Simulation summary

(101) monoclinic fluoranil surface [#14] by r2SCAN+rVV10 => surface energy 0.14 J/m2
2H-NbS2 [P63/mmc] by r2SCAN+rVV10 => formation energy -1.23 eV/atom [measured: NbS2 (phase not stated): formation enthalpy -356 kJ/mol (298.15 K)]
(102) tetragonal AlCo₄Mn₃ surface [#139] by r²SCAN => surface energy 2.63 J/m2
CsCl-type RuSi [Pm-3m] by r²SCAN => shear modulus 119 GPa, Young's modulus 313 GPa
ScCoSn [Pnma] by PBEsol+DMFT at 600 K with a fixed double counting, paramagnetic => paramagnet's gap by DMFT 0.0 eV, mass enhancement by DMFT 1.40, electronic heat capacity coefficient γ by DMFT, per formula unit 5.2 mJ/(mol K²), instantaneous local moment by DMFT 1.448 μB, lasting local moment by DMFT 0.27 μB
langasite-type CTGS by HSE => computed least direct gap 5.98 eV
c-indium oxide by derived from DFT (r2SCAN) => band gap of the r2SCAN run from which G0W0 starts 1.66 eV
orthorhombic H₂NaPd₃ [#65] by LDA => shear modulus 47 GPa, Young's modulus 127 GPa
rhombohedral AlMo₃V₄ [#160] by r²SCAN => volume 14.3 Å³/atom
hexagonal GaO₃Sc [#185] by HSE => computed band gap 4.99 eV
B2 ruthenium aluminide by r²SCAN => bulk modulus 222 GPa [measured: bulk modulus 208 GPa (polycrystal, experimental column of Table 8)]
MnGa2 [P-1], (121) surface by r²SCAN => surface energy 0.90 J/m2
NaSb [P21/c] by r²SCAN => bulk modulus 22 GPa
Li2SrSiS4 [I-42m] by diffusion Monte Carlo on cohesion (with LDA's fixed nodes) => cohesive energy by diffusion Monte Carlo 4.24 eV per atom
rhombohedral cobalt trifluoride [#167] by HSE => formation energy -2.25 eV/atom [measured: formation enthalpy -187 kcal/mol (single crystal, 298 K)]
(001) orthorhombic AlNi₃Sc₃ surface [#63], spin polarization neglected by r²SCAN => surface energy 1.64 J/m2
hexagonal BLiSi [#186] by HSE => computed least direct gap 2.03 eV
rhombohedral N₈Sc₃Ti₅ [#166] by r²SCAN => formation energy -2.03 eV/atom
monoclinic InO₆OsSr₂ [#14] by HSE => computed band gap 2.50 eV
tetragonal Nb₃P [#82] by r²SCAN => volume 16.5 Å³/atom
alpha-Zr [P63/mmc] by r²SCAN => computed band gap 0.00 eV [measured: band gap 0 eV (hexagonal, a metal, no gap)]
(010) orthorhombic Ag₂GeS₂Se surface [#36] by r2SCAN+rVV10 => surface energy 0.36 J/m2
orthorhombic yttrium hafnate [#40], spin polarization neglected by r²SCAN => formation energy -3.83 eV/atom
tetragonal gadolinium oxytelluride [#139] by r²SCAN => shear modulus 41 GPa, Young's modulus 106 GPa